Computed values

| Crystal | Space group | Case | experimental value | Functional | Remark | Result |
|---|---|---|---|---|---|---|
| VGaF3 | Pm-3m, cubic | -1% biaxial strain parallel to (001) | - | PBEsol+U | - | largest single-site spin moment (m_max) 2.716 μ_B |
| Cu4Ni2SiGeO10 | Cm | - | - | HSE06 | - | largest single-site spin moment (m_max) 1.735 μ_B |
| CrSn2O6 | P42/mnm, tetragonal | [110] axis strained uniaxially by -0.8% | - | v2-sregTM | - | largest single-site spin moment (m_max) 1.944 μ_B; optical transition energy (median) 4.856 eV |
| La3MnAlS7 | P63, hexagonal | ferromagnetic | - | r2SCAN | - | largest single-site spin moment (m_max) 4.351 μ_B |
| Cu2Cr3SbSe8 | R-3m, rhombohedral | uud spin arrangement | - | HSE06 | - | largest single-site spin moment (m_max) 3.028 μ_B |
| SrMnSb2 | P4/nmm | +1.5% biaxial strain in the (001) plane, other dimensions held | unstrained SrMnSb2 (orthorhombic Pnma): ordered moment = 3.8 μB (for Mn, neutron diffraction) | HISS | - | largest single-site spin moment (m_max) 4.566 μ_B |
| Tl2MnSnTe4 | I-42m, tetragonal | - | - | PBEsol | - | largest single-site spin moment (m_max) 4.086 μ_B |
| Cr3NbHf2N6 | P3m1, trigonal | - | - | HSE06 | - | largest single-site spin moment (m_max) 2.693 μ_B |
| spinel CoFe2O4 | Fd-3m | at 6 GPa | - | r2SCAN | - | largest single-site spin moment (m_max) 4.127 μ_B |
| BaCoSeSO8 | Cm, monoclinic | uud spin arrangement | - | HSE06 | - | largest single-site spin moment (m_max) 2.740 μ_B |
| CsRb2MnO4 | I-42m | at 0.5 GPa | - | rMS-RPBEl | - | largest single-site spin moment (m_max) 1.635 μ_B |
| Li2CoCrO4 | C2/m, monoclinic | under uniaxial strain of +1.5% in the [001] direction, other dimensions fixed | - | WC | - | largest single-site spin moment (m_max) 2.490 μ_B |
| Li3CeSb2 | P-3m1 | +1.2% shear strain between [11-20] and [1-100] | - | WC | - | largest single-site spin moment (m_max) 0.804 μ_B; energy difference ΔE with respect to the unstrained lattice 0.391 meV/atom; τ 0.482 GPa |
| CsCoTiO4 | Cm, monoclinic | - | - | r2SCAN | - | largest single-site spin moment (m_max) 2.860 μ_B |
| Ba2SrIrO6 | Fm-3m, cubic | - | - | r²SCAN+SOC | - | largest single-site spin moment (m_max) 1.554 μ_B; maximum absolute local orbital moment 0.037 μ_B |
| CuFeBr2I2 | P1, triclinic | (010) in-plane biaxial strain of +2%, no out-of-plane cell relaxation | - | SCAN0 | - | largest single-site spin moment (m_max) 3.979 μ_B |
| KNi2IO6 | R3 | - | - | vdW-DF2 | not the ground state | largest single-site spin moment (m_max) 1.540 μ_B |
| Cu2FeSnS4 | Fmm2, orthorhombic | - | - | LDA | - | largest single-site spin moment (m_max) 2.809 μ_B |
| VSe | P63/mmc, hexagonal | - | - | HSE06 | not the ground state | largest single-site spin moment (m_max) 2.738 μ_B |
| Mg2MoInO6 | R3, rhombohedral | +2% biaxial strain parallel to (0001) | - | CAM-B3LYP | - | largest single-site spin moment (m_max) 0.891 μ_B |
| Fe3IrN | Pm-3m, cubic | - | - | HSE12 | - | largest single-site spin moment (m_max) 3.111 μ_B |
| rock-salt CoO | Fm-3m | - | ordered moment = 3.8 μB (rock salt, for Co) | HSE06 | not the ground state; doubtful: the run may have ended in a false, metastable or unconverged electronic or spin state | largest single-site spin moment (m_max) 2.706 μ_B |
| CuMnGaS3 | P1 | spins up-down-up-down | - | r2SCAN | - | largest single-site spin moment (m_max) 4.241 μ_B; E − E(FM start) -5.335 meV per Mn atom |
| VPtTe4 | P2/m | - | - | HSE06+D3(BJ) | - | largest single-site spin moment (m_max) 1.961 μ_B |